DFT results

Compound  Space group  Case  Functional  Volume [Å³/atom]  experiment
gamma-ZrH  P4$_{2}$/mmc  -  r2SCAN  13  volume 13.01 Å³/atom (diffraction)
SrHgAs2O7  P-1  -  r2SCAN  14  -
monoclinic Ag$_{2}$HgSnSe$_{3}$S  Cm  -  r2SCAN+rVV10  27  -
monoclinic Pd$_{7}$In$_{5}$  C2/m  -  r2SCAN  17  -
triclinic MoZn$_{7}$Ge$_{8}$As$_{12}$P$_{4}$  P1  -  r2SCAN  22  -
rhombohedral Pd$_{20}$Sb$_{7}$  R$\bar{3}$  -  r2SCAN+rVV10  16  volume 16.22 Å³/atom (diffraction)
tetragonal MnFe$_{2}$Co$_{3}$  P4/mmm  -  OFR2  11  -
cubic Y$_{3}$CuO$_{6}$  Ia$\bar{3}$  -  r2SCAN  14  -
monoclinic Hf$_{6}$N$_{5}$H  C2/m  treated as non-magnetic  r2SCAN  12  -
Mn2ZnN  Cmcm  -  r2SCAN  12  -
defect chalcopyrite HgAl$_{2}$Te$_{4}$  -  -  r2SCAN+rVV10  32  -
orthorhombic Ca$_{3}$Ni$_{2}$Ga$_{3}$  Cmcm  -  r2SCAN  21  -
rhombohedral Sn$_{15}$ReTe$_{16}$  R3m  -  r2SCAN+rVV10  31  -
monoclinic Zr$_{40}$AlSi$_{24}$  Pm  treated as non-magnetic  r2SCAN  19  -
monoclinic K$_{3}$La(PO$_{4}$)$_{2}$  P2$_{1}$/m  -  r2SCAN+rVV10  14  -
triclinic CoNi$_{7}$Si$_{8}$  P$\bar{1}$  -  r2SCAN  12  -
Pt2Si  I4/mmm  -  PBEsol  15  volume 15.49 Å³/atom (diffraction)
Ga2V4O9  P-3c1  -  r2SCAN+rVV10  10  -
orthorhombic CdAlAsSe  Pmn2$_{1}$  -  r2SCAN  25  -
trigonal SrCuZnAs$_{2}$  P3m1  treated as non-magnetic  r2SCAN+rVV10  21  -
monoclinic Y$_{6}$GaTe$_{3}$S$_{2}$  C2/m  -  r2SCAN+rVV10  26  -
tetragonal ordered Mg$_{0.25}$Hg$_{0.25}$Zn$_{0.5}$Se  I$\bar{4}$2m  -  HSE06+D3  24  -
SrB4O7  Pmn21  -  HSE06  8  volume 8.37 Å³/atom (diffraction)
triclinic Cu$_{4}$Mo$_{5}$O$_{17}$  P$\bar{1}$  -  r2SCAN  12  volume 12.15 Å³/atom (diffraction)
orthorhombic Li$_{5}$YS$_{4}$  Immm  -  r2SCAN  18  -
corundum-type In2O3  R-3c  -  r2SCAN+rVV10  13  volume 12.61 Å³/atom (diffraction)
T1-phase NaNbO$_{3}$  -  -  r2SCAN  12  NaNbO3 (Pbcm): volume 11.88 Å³/atom (diffraction)
cubic Nb$_{3}$Al$_{2}$O  P4$_{1}$32  -  r2SCAN  15  -
D024 HfPt3  P63/mmc  -  r2SCAN  16  volume 15.83 Å³/atom (diffraction)
monoclinic Rb$_{2}$Zr$_{3}$Te$_{6}$  C2/m  -  r2SCAN+rVV10  35  -
orthorhombic CsCuO$_{2}$  Cmcm  -  HSE06  22  volume 21.59 Å³/atom (diffraction)
triclinic ordered LaTa$_{0.5}$Nb$_{0.5}$P$_{2}$O$_{12}$S  P1  -  HSE06  16  -